DFT results

r2SCAN+SOC gives rhombohedral In3Al4P4Bi3 (#160) an electronic density of states near the Fermi level (within about 0.4 eV) of 0.251 states/eV per atom.
GGA-PBEsol predicts that magnesiocoulsonite (V2MgO4) (-0.8% uniaxial strain along [001]) (remark: not the ground state) has an electronic density of states near the Fermi level (within about 0.4 eV) of 0.645 states/eV per atom, a spin polarization near the Fermi level of 72.70 %, a highest spin magnetic moment among all atomic sites of 1.500 μ_B, an energy relative to the unstrained structure of 0.179 meV per atom and a uniaxial stress (tension positive) of -0.573 GPa. As measured, V2MgO4 (Fd-3m) has an ordered moment of 0.47 μB (for V, the component along c, at a low temperature, by neutron diffraction, on a single crystal).
MS1 predicts that triclinic Ni5Mo (#2) has an electronic density of states near the Fermi level (within about 0.4 eV) of 1.031 states/eV per atom.
HISS gives tetragonal BiSc4Sb3Te4 (#107) an electronic density of states near the Fermi level (within about 0.4 eV) of 0.344 states/eV per atom.
GGA-PBEsol gives cubic AlSc3O (#221) an electronic density of states near the Fermi level (within about 0.4 eV) of 0.640 states/eV per atom.
rVV10 predicts that triclinic TiZrHfTe5S (#1) has an electronic density of states near the Fermi level (within about 0.4 eV) of 0.460 states/eV per atom, a highest Γ-point phonon frequency of the simulation cell of 274.5 cm-1 and a HfZrTiS6–HfZrTiTe6 mixing energy (R3 endmembers as reference) of 7.364 meV per atom.
BEEF-vdW predicts that tetragonal ordered Ti3Mo1.5W0.5Al (#107) has an electronic density of states near the Fermi level (within about 0.4 eV) of 1.058 states/eV per atom and a Ti3Mo2Al–Ti3W2Al mixing energy (P4/mmm endmembers as reference) of 0.559 meV per atom.
GGA-PBEsol gives monoclinic CdZn2Ge3As6 (#5) an electronic density of states near the Fermi level (within about 0.4 eV) of 0.134 states/eV per atom.
LAK gives tetragonal CuSrBaO2Se (#139) an electronic density of states near the Fermi level (within about 0.4 eV) of 0.298 states/eV per atom.
HSE gives tetragonal Zn3MnN (#123) an electronic density of states near the Fermi level (within about 0.4 eV) of 0.254 states/eV per atom, a spin polarization near the Fermi level of 1.25 % and a highest spin magnetic moment among all atomic sites of 3.822 μ_B.
rVV10 gives trigonal Au9Nb2Ti (#164) (remark: doubtful: a missing or small moment may come from starting with too little spin, or none) an electronic density of states near the Fermi level (within about 0.4 eV) of 1.745 states/eV per atom and a highest spin magnetic moment among all atomic sites of 0.000 μ_B.
AM05 gives rhombohedral FeMoCr2 (#166) an electronic density of states near the Fermi level (within about 0.4 eV) of 1.233 states/eV per atom and a highest spin magnetic moment among all atomic sites of 1.836 μ_B.
optB86b-vdW predicts that orthorhombic Sn3Fe3Ru3TiHf2 (#44) has an electronic density of states near the Fermi level (within about 0.4 eV) of 0.386 states/eV per atom.
r²SCAN predicts that Pd3PtSi2 (I-42d) has an electronic density of states near the Fermi level (within about 0.4 eV) of 0.368 states/eV per atom and a highest Γ-point phonon frequency of the simulation cell of 398.4 cm-1.
GGA-PBEsol gives monoclinic Ag2MgSrSi2 (#12) an electronic density of states near the Fermi level (within about 0.4 eV) of 0.399 states/eV per atom.
AM05 gives monoclinic Ba9Te2Se (#12) an electronic density of states near the Fermi level (within about 0.4 eV) of 1.313 states/eV per atom.